## double perovskite cesium sodium iron chloride (Fm-3m)
RPBE results
theoretical minimum direct band gap: 1.04 eV
experiment: optical gap = 2.48 eV (at 90 K, by optical absorption, on a single crystal)

## GdAlO3 perovskite (Pnma)
PBE0 results
remark: in its own antiferromagnetic order
net spin moment: 0.0 Bohr magnetons per atom

## BaMnF₄ (barium manganese fluoride) (Cmc2₁)
LDA results
cell volume per atom: 15 Å³/atom
experiment: volume = 15.93 Å³/atom (255 K, diffraction)

## huanzalaite (magnesium tungsten oxide)
PBE0 results
c33: 298 GPa
c44: 75.7 GPa
c66: 39.8 GPa